Calculated properties

## Sr$_2$PdPt$_3$ intermetallic (#166)
DFT-r2SCAN results
calculated band gap in the presence of spin-orbit coupling: 0.00 eV

## As$_2$SbY$_3$ (#71)
DFT-HSE06 results
calculated band gap in the presence of spin-orbit coupling: 0.00 eV

## SrLaAuSi$_3$ (strontium lanthanum gold silicide) (#69)
DFT-r2SCAN results
calculated band gap in the presence of spin-orbit coupling: 0.00 eV

## CaSb$_2$ (calcium antimonide) (#62)
DFT-HSE06 results
calculated band gap in the presence of spin-orbit coupling: 0.00 eV
experiment: CaSb2 (P21/m): band gap 0 eV (a metal, no gap)

## YPd$_4$Sn intermetallic (#12)
DFT-r2SCAN results
calculated band gap in the presence of spin-orbit coupling: 0.00 eV

## Na$_3$NpZr$_2$S$_6$ (sodium neptunium zirconium sulfide) (#12)
DFT-r2SCAN results
calculated band gap in the presence of spin-orbit coupling: 0.00 eV

## Hf$_2$TiTaN (hafnium titanium tantalum nitride) (#123)
DFT-r2SCAN results
calculated band gap in the presence of spin-orbit coupling: 0.00 eV

## LiAcAgGe$_2$ (lithium actinium silver germanide) (#119)
DFT-r2SCAN results
calculated band gap in the presence of spin-orbit coupling: 0.00 eV

## Tl$_2$MnNpTe$_4$ (thallium manganese neptunium telluride) (#10)
r2SCAN+rVV10 results
calculated band gap in the presence of spin-orbit coupling: 0.00 eV

## La$_{12}$Zn$_5$Sn intermetallic (#71)
DFT-r2SCAN results
calculated band gap in the presence of spin-orbit coupling: 0.00 eV

## CuAu$_6$In intermetallic (#123)
DFT-r2SCAN results
calculated band gap in the presence of spin-orbit coupling: 0.00 eV

## Tm$_2$Ni$_2$Sn intermetallic (#127)
DFT-r2SCAN results
remark: 4f levels left out
calculated band gap in the presence of spin-orbit coupling: 0.00 eV

## AgSe$_2$Te (#31)
r2SCAN+rVV10 results
calculated band gap in the presence of spin-orbit coupling: 0.00 eV

## Br$_4$INi (#15)
r2SCAN+U+rVV10 results
calculated band gap in the presence of spin-orbit coupling: 0.00 eV

## Ba3Ta2O7 (Cmmm)
DFT-HSE06 results
calculated band gap in the presence of spin-orbit coupling: 0.00 eV

## RhSn$_4$S$_8$ (rhodium tin sulfide) (#166)
DFT-r2SCAN results
calculated band gap in the presence of spin-orbit coupling: 0.00 eV

## Na$_4$HgPu$_3$S$_8$ (sodium mercury plutonium sulfide) (#166)
DFT-r2SCAN results
calculated band gap in the presence of spin-orbit coupling: 0.00 eV

## Ir$_4$PdB$_4$ (iridium palladium boride) (#2)
DFT-r2SCAN results
calculated band gap in the presence of spin-orbit coupling: 0.00 eV

## In$_6$S$_2$Se$_3$ (#166)
DFT-HSE06 results
calculated band gap in the presence of spin-orbit coupling: 0.00 eV

## LiIr intermetallic (#187)
DFT-r2SCAN results
calculated band gap in the presence of spin-orbit coupling: 0.00 eV

## MgAgBi intermetallic (#216)
DFT-HSE06 results
calculated band gap in the presence of spin-orbit coupling: 0.00 eV

## Eu3Bi4S9 (Pnma)
r2SCAN+rVV10 results
calculated band gap in the presence of spin-orbit coupling: 0.00 eV

## K2U2ZrSe6 (C2/m)
r2SCAN+rVV10 results
calculated band gap in the presence of spin-orbit coupling: 0.00 eV

## PuTc4As2 (Cmmm)
DFT-r2SCAN results
calculated band gap in the presence of spin-orbit coupling: 0.00 eV